Benchmark for C14 ScFe2

### Lattice constant c
| source | value | notes |
|---|---|---|
| rev-vdW-DF2 | 7.975 Å | calculated |
| B3LYP | 8.164 Å | calculated |
| PBE+D3 | 7.957 Å | calculated |
| HSE | 8.268 Å | calculated |
| GGA-PBEsol | 7.921 Å | calculated |
| LAK | 8.404 Å | calculated |
| optB88-vdW | 8.003 Å | calculated |
| r²SCAN | 8.129 Å | calculated |
| PBE0 | 8.206 Å | calculated |
| HSE06+D3 | 8.104 Å | calculated |
| revTPSS | 7.956 Å | calculated |
| LDA | 7.792 Å | calculated |
| GGA-PBE | 8.057 Å | calculated |
| vdW-DF2 | 8.19 Å | calculated |
| measured | 8.093 Å | C14 MgZn2 type, polycrystal, X-ray diffraction |

### Lattice constant a
| source | value | notes |
|---|---|---|
| HSE | 5.139 Å | calculated |
| r²SCAN | 4.988 Å | calculated |
| vdW-DF3-opt2 | 4.847 Å | calculated |
| rVV10 | 4.912 Å | calculated |
| BLYP | 4.963 Å | calculated |
| GGA-PBE | 4.907 Å | calculated |
| optB88-vdW | 4.874 Å | calculated |
| PBE+D3 | 4.848 Å | calculated |
| GGA-PBEsol | 4.824 Å | calculated |
| RPBE | 4.984 Å | calculated |
| PBE0 | 5.128 Å | calculated |
| rev-vdW-DF2 | 4.856 Å | calculated |
| LAK | 5.118 Å | calculated |
| LDA | 4.745 Å | calculated |
| measured | 4.974 Å | 300 K, powder XRD |
| measured | 4.954 Å | powder, energy-dispersive XRD at zero pressure |
| measured | 4.953 Å | C14 MgZn2 type, polycrystal, X-ray diffraction |

### Net moment
| source | value | notes |
|---|---|---|
| optB88-vdW | 0.843 μB/atom | calculated |
| r²SCAN0 | 1.35 μB/atom | calculated |
| B3LYP | 1.3 μB/atom | calculated |
| r²SCANh | 1.28 μB/atom | calculated |
| rev-vdW-DF2 | 0.83 μB/atom | calculated |
| LDA | 0.667 μB/atom | calculated |
| revPBE+D3 | 0.84 μB/atom | calculated |
| GGA-PBEsol | 0.787 μB/atom | calculated |
| HSE | 1.39 μB/atom | calculated |
| r²SCAN+rVV10 | 1.13 μB/atom | calculated |
| optB86b-vdW | 0.837 μB/atom | calculated |
| PBE0 | 1.313 μB/atom | calculated |
| r²SCAN | 1.143 μB/atom | calculated |
| GGA-PBE | 0.883 μB/atom | calculated |
| measured | 0.773 μB/atom | at 4 K, from magnetisation isotherms, on a powder |
| measured | 0.967 μB/atom | at 4.2 K, by magnetometry |